Computed values

MnO2 (Fd-3m)
functional: PBEsol
remark: not the ground state
shear modulus (Hill average): 69.45 GPa
Young's modulus (Hill average): 172.3 GPa
elastic constant C11: 175.2 GPa
elastic constant C12: 78.34 GPa
elastic constant C44: 88.43 GPa
largest spin moment on one atom: 2.812 μB
measured: MnO2 (rutile, P42/mnm): ordered moment = 2.34 μB (for Mn, neutron scattering)

K5CuSe3 (#189)
functional: SevenNet-l3i5 (machine-learned potential)
formation energy: -0.91 eV per atom

Sb2Te3, sheet
functional: HSE06
calculated smallest direct gap: 1.128 eV

YFe2 (P63/mmc), +0.75% biaxial strain in the (0001) plane
functional: PBE
net magnetic moment: 0.99 μB per atom
measured: unstrained YFe2 (cubic, Fd-3m): saturation moment per atom = 0.967 μB (magnetization)

Mo2GeSi3 (#38)
functional: PW91
remark: doubtful: it includes the strain energy of another functional's geometry
formation energy: -0.33 eV per atom

CuAu-ordered GaAlN2 (P-4m2), +2% biaxial strain in the (001) plane
functional: vdW-DF
calculated band gap: 2.58 eV

PbSe (#63), ε_[100] = +1.2%, uniaxial
functional: rev-vdW-DF2
longest distance from Pb to its first shell of neighbours: 3.102 Å
mean transverse strain: -0.327 %

tetragonal ZrO2
functional: PBEsol
volume: 11.1 Å³ per atom
measured: volume = 11.13 Å³/atom (diffraction)

CoNi3Si4 (#6), at 8 GPa
functional: PET-OMat-S (machine-learned potential)
volume: 11.5 Å³ per atom

HgIn (#166)
functional: PBEsol
remark: without LO-TO splitting
highest zone-center phonon frequency: 130 cm⁻¹

VNbTe4 (P-6m2)
functional: PBE+D3(BJ)
net magnetic moment: 0.13 μB per atom

VSiC2 (#186)
functional: PET-OMAD-S (machine-learned potential)
shear modulus (Hill average): 99.48 GPa
Young's modulus (Hill average): 256.9 GPa
elastic constant C11: 374.1 GPa
elastic constant C12: 124.2 GPa
elastic constant C13: 121.3 GPa
elastic constant C33: 365.6 GPa

TaNb5N6 (#187), (0001) biaxial strain, ε = +1.2%
functional: MACE-MPA-0 (machine-learned potential)
energy relative to the unstrained cell: 5.782 meV/atom
mean in-plane stress, positive in tension: 7.032 GPa

TiMo3N4 (P2/m), -2.4% biaxial strain in the (100) plane
functional: r2SCAN
calculated band gap: 0.00 eV

Ni2Ge (P63/mmc), on the lattice of Pd2Ge
functional: PBEsol
net magnetic moment: 0.00 μB per atom

La2O3 (#191), (0001) biaxial strain, ε = +1%
functional: PBEsol
volume: 22.7 Å³ per atom
measured: unstrained La2O3 (Ia-3): volume = 18.62 Å³/atom (diffraction)

CrFe3 (R-3m)
functional: PET-OMat-S (machine-learned potential)
remark: not the ground state; without LO-TO splitting
highest zone-center phonon frequency: 244 cm⁻¹

GeSi5 (Pm), +2.4% shear strain between [010] and [001]
functional: PBEsol
mean distance to the nearest neighbour: 2.356 Å
shortest distance from Ge to its first shell of neighbours: 2.379 Å
longest distance from Ge to its first shell of neighbours: 2.396 Å

CoFe3B4 (#6), -3.6% (010) biaxial strain, out-of-plane dimension fixed
functional: MACE-MPA-0 (machine-learned potential)
energy relative to the unstrained cell: 38.02 meV/atom
mean in-plane stress, positive in tension: -24.61 GPa

YbMg2SbBi (#156)
functional: SevenNet-l3i5 (machine-learned potential)
lowest optical phonon at the zone centre (negative if imaginary): 52.43 cm⁻¹

Al4Te2SeS (#156)
functional: SevenNet-l3i5+D3(BJ) (machine-learned potential)
bulk modulus: 26 GPa

antiperovskite Ca3SnO (#221)
functional: PBEsol
remark: without LO-TO splitting
highest zone-center phonon frequency: 301 cm⁻¹

BaAuInAs2 (#156), uniaxial ε_[0001] = +3%, ε⊥ = 0
functional: PBEsol
lowest optical phonon at the zone centre (negative if imaginary): 38.25 cm⁻¹

InTe (#194), (0001) biaxial strain, ε = -2.4%
functional: PBEsol+D3(BJ)
lowest optical phonon at the zone centre (negative if imaginary): 25.13 cm⁻¹